First-principles data

At the HSE06@PBE level, InGaN2 (Pmn21) shows a theoretical E_g of 1.30 eV. In the lab, In0.5Ga0.5N (alloy, wurtzite, P63mc) shows a band gap of 1.75 eV (film, 295 K, optical absorption).

At the PBE0 level, a free-standing 2D crystal of ordered In0.5Ga0.5S0.5Se0.5 (R3m) (N = 2 layers) shows a theoretical E_g of 2.71 eV.

At the DFT (PBE) level, the ruthenium silicide RuSi (P-6m2) shows a theoretical E_g of 0.00 eV. Measurements on RuSi (P213) find a band gap of 0.26 eV (electrical transport).

According to r2SCAN meta-GGA, the yttrium scandium aluminum oxide Y2ScAlO6 (P-6m2) has a theoretical E_g of 3.62 eV.

At the HSE06@PBE level, ordered ZnS0.5Te0.5 (R3m) shows a theoretical E_g of 1.06 eV. Experiment gives ZnS0.5Te0.5 (alloy) a band gap of 2.36 eV.

At the HSE06@PBE level, zincblende AlN shows a theoretical E_g of 4.63 eV. When AlN (F-43m) is measured, the band gap is 5.34 eV (zinc blende, indirect).

At the HSE06 hybrid DFT level, CuPt-ordered Ga0.5In0.5Sb (R3m) shows a theoretical E_g of 0.37 eV. Experimentally, Ga0.5In0.5Sb (alloy, F-43m) has a band gap of 0.34 eV.

According to DFT-LDA, a free-standing 2D crystal of ordered SnS0.5Se0.5 (P21/m) (N = 2 layers) has a theoretical E_g of 0.73 eV.

According to GLLB-SC, the (11-20) surface of ordered Al0.5Ga0.5N (P3m1) (7.9-Å-thick slab) has a theoretical E_g of 4.31 eV.

At the PBE0@PBE level, a free-standing 2D crystal of ordered Al0.25In0.75Se (P1) (N = 2 layers) shows a theoretical E_g of 2.83 eV.

At the PBE0@PBE level, a (110) slab of aluminum arsenide AlAs (thickness: approx. 10 Å) shows a theoretical E_g of 2.06 eV.

According to WC, the (100) surface of ordered AlP0.5As0.5 (Pmn21) (7.9-Å-thick slab) has a theoretical E_g of 1.19 eV.

According to DFT (PBE), beta-MoSi2 (remark: doubtful: the gap is so narrow that the bands may be crossed or inverted) has a theoretical E_g of 0.06 eV.

At the DFT (PBEsol) level, the (010) surface of cobalt nickel boride CoNiB2 (Amm2) (5.8-Å-thick slab) shows a theoretical E_g of 0.00 eV.

At the LDA (VWN) level, a free-standing 2D crystal of 2H-NbSe2 (N = 2 layers) shows a theoretical E_g of 0.00 eV. Experiment gives bulk NbSe2 (P63/mmc) a band gap of 0 eV (a metal, no gap).

At the HSE06@PBE level, the (11-20) surface of ordered Mg0.25Zn0.75O (P3m1) (4.8-Å-thick slab) shows a theoretical E_g of 3.70 eV. As measured, Mg0.25Zn0.75O (alloy, P63mc) has a band gap of 3.83 eV (film, optical absorption).

According to DFT (PBEsol), the (111) surface of fluorite-type PtSn2 (14.9-Å-thick slab) has a theoretical E_g of 0.00 eV.

At the r2SCAN+rVV10 level, BiMnSbTe4 (R3m) shows a theoretical E_g of 0.28 eV.

According to HSE06 hybrid DFT, ordered AlAs0.25P0.25Sb0.5 (P-42m) has a theoretical E_g of 1.33 eV.

According to HSE06@PBE, wurtzite ZnS (P63mc) has a theoretical E_g of 3.48 eV. Experiment gives it a band gap of 3.91 eV (2H, 2 K, gap at Gamma).

According to r2SCAN meta-GGA, the (010) surface of ordered HfTa0.5Nb0.5C2 (C2/m) (6.4-Å-thick slab) has a theoretical E_g of 0.00 eV.

According to DFT (PBE), As2In6PSb3 (Cm) has a theoretical E_g of 0.00 eV.

According to DFT-LDA, a free-standing 2D crystal of lead tin oxide PbSnO2 (P4mm) (N = 3 layers) (remark: doubtful: the gap is so narrow that the bands may be crossed or inverted) has a theoretical E_g of 0.14 eV.

According to DFT (PBEsol), a (110) slab of BCV2 (thickness ≈ 8 Å, indexed as {100} in the underlying cubic cell, Nb substituted for the outermost V) has a theoretical E_g of 0.00 eV.

According to PBEsol0, AlB3N2P2 (P21/m) has a theoretical E_g of 2.64 eV.

At the HSE06@PBE level, a free-standing 2D crystal of Sb2Se3 (Pnma) (1L) shows a theoretical E_g of 1.36 eV. As measured, bulk Sb2Se3 (orthorhombic, Pnma) has a band gap of 1.2 eV (0 K, approximate).

At the RPBE level, a (11-20) film of Al (about 10 Å thick, with Sc for the outermost Al) shows a theoretical E_g of 0.00 eV.

According to WC, the (11-20) surface of CdGeN2 (P3m1) (9.8-Å-thick slab) (remark: doubtful: the gap is so narrow that the bands may be crossed or inverted) has a theoretical E_g of 0.12 eV.

At the DFT-LDA level, WIrO4 (Cmmm) shows a theoretical E_g of 0.00 eV.

At the DFT-LDA level, a free-standing 2D crystal of ordered PtSe0.25S1.75 (P3m1) (N = 2 layers) shows a theoretical E_g of 0.85 eV.

At the r2SCAN+rVV10 level, a sheet of 3R-MoSe2 (R3m) (4 layers) shows a theoretical E_g of 0.92 eV. When MoSe2 (3-layer polytype, R3m) is measured, the optical gap is 1.4 eV (nanostructure, 2 layers, 4 K, photoluminescence).

According to DFT-LDA, the (111) surface of beta-Co (4.0-Å-thick slab) has a theoretical E_g of 0.00 eV. As measured, bulk Co (A1, Fm-3m) has a band gap of 0 eV (metallic, no gap).